DFT results

elemental iron in Fm-3m, No. 225
functional: r²SCAN+rVV10
remark: doubtful
atomic volume: 9.9 Å^3/atom
experiment: Fe (Im-3m): volume = 11.77 Å³/atom (300 K, diffraction)

Cs2MnS2 in Ibam, No. 72, uniaxially strained by +2% along [001]
functional: PBE
magnetic moment: 1.00 μ_B/atom

ordered Rb3Ga0.5Al0.5O3 in Cm, No. 8
functional: PBE
ΔH_f: -1.73 eV per atom

elemental silver
functional: PBEsol
transverse sound velocity v_t of the polycrystalline aggregate: 1.792 km s⁻¹
Debye temperature from elastic wave velocities: 235.6 K
experiment: transverse speed of sound = 1600 m/s, Debye temperature = 226 K

PbGe2Te3 in P-3m1, -0.5% biaxial strain in the (0001) plane
functional: PBE
strain along the (0001) plane normal: 0.415 %

NbW2Mo in Pm
functional: r2SCAN
lattice parameter along the a axis: 2.763 Å
lattice constant b: 4.512 Å
unit cell dimension c: 5.310 Å
ρ: 14.17 g/cc
average nearest-neighbour interatomic distance: 2.757 Å
∠(a, c) of the conventional cell: 99.91 °

Mg2PI in P3m1, No. 156
functional: PET-OMAD-S (machine-learned potential)
lowest optical phonon frequency at Γ (imaginary shown as negative): 51.38 cm^-1

tungsten(IV) oxide, 2D form
functional: r2SCAN
VBM depth below vacuum: 6.55 eV

ordered CdSe0.5Te0.5 in Cm, No. 8, (001) biaxial strain, ε = -2%
functional: PET-OMAD-S (machine-learned potential)
atomic volume: 30.3 Å^3/atom

InScAlAs3 in Imm2
functional: PBEsol
directional harmonic mean hole mass ⟨1/m_h*⟩⁻¹: 0.613 m0

alpha-cobalt metal in P6_3/mmc, No. 194, (0001) biaxial strain, ε = +2.4%
functional: PBEsol
strain along the (0001) plane normal: -1.299 %

CoPtFe2 in P2/m, No. 10
functional: PBE
ΔH_f: -0.04 eV per atom

KScHf2O6 in Amm2, No. 38, under 10 GPa
functional: r2SCAN
distance from Sc to its farthest first-shell neighbor: 1.985 Å
change in cell volume: -5.641 %

ordered Sb2Se0.5Te2.5 in Cm, No. 8
functional: PBE+D3(BJ)
atomic volume: 30.1 Å^3/atom

YHfCo11 in Imm2, +3.38% shear strain between [001] and [010]
functional: PBEsol
magnetic moment: 1.12 μ_B/atom

CuC2N2S2 in P-1, No. 2
functional: PBE+D3(BJ)
N(E) within ~0.2 eV of E_F: 0.244 states/eV per atom

Ta2S5 in C2/m
functional: RPBE
atomic volume: 32.0 Å^3/atom

Se in P21/c
functional: rev-vdW-DF2
theoretical min. direct gap: 1.008 eV
experiment: band gap = 1.74 eV (β)

ordered PbZr0.5Ti0.5O3 in P4mm, No. 99, (001) biaxial strain, ε = -0.8%
functional: PBEsol
lattice parameter along the a axis: 3.958 Å
unit cell dimension c: 8.558 Å
ρ: 8.044 g/cc
average nearest-neighbour interatomic distance: 2.055 Å
min. Pb–1NN distance: 2.486 Å
distance from Pb to its farthest first-shell neighbor: 2.526 Å

Ca4P2O in I4/mmm, No. 139, +2.25% [001]/[110] shear strain
functional: HSE06@PBE
theoretical band gap: 2.18 eV

BePbAs2 in R3m, No. 160
functional: PET-MAD-S 1.6 (machine-learned potential)
elastic stiffness coefficient c44: 29.48 GPa

RbI in P63/mmc, at 1 GPa
functional: PBE
lattice parameter along the a axis: 5.004 Å
unit cell dimension c: 8.895 Å
ρ: 3.656 g/cc
average nearest-neighbour interatomic distance: 3.646 Å
mean distance between the rubidium site and the 6 closest atoms: 3.646 Å
experiment: RbI (NaCl type, Fm-3m) at ambient pressure: density = 3.55 g/cm³

ordered In0.125Ga0.75Al0.125N in P-42m, No. 111
functional: LDA
theoretical min. direct gap: 1.485 eV

Ag3Sn4 in I4/mmm, No. 139
functional: LDA
remark: doubtful: it includes the strain energy of another functional's geometry
ΔH_f: 0.05 eV per atom